Simulation summary

Task: estimate the DFT (PBEsol) result for Zn<sub>3</sub>Y<sub>2</sub>O<sub>6</sub> in No. 160.
Answer: mean atomic volume 14 Å3/atom

Task: estimate the rev-vdW-DF2 result for hydrogen chloride (HCl) in No. 62 (1.5 GPa).
Answer: mean atomic volume 16 Å3/atom
As measured, HCl (Cmc21) at ambient pressure has a volume of 19.77 Å³/atom (diffraction).

Task: estimate the DFT (r2SCAN) result for Nb<sub>3</sub>Cr<sub>5</sub>C<sub>4</sub> in No. 99 (↑↓↑↓ spin stacking of (110) planes).
Answer: calculated energy gap 0.0 eV

Task: estimate the DFT (PBEsol) result for Mg<sub>6</sub>NiGa<sub>2</sub> in No. 189.
Answer: lowest ω<sub>opt</sub>(Γ) (< 0 if imaginary) 69.38 cm-1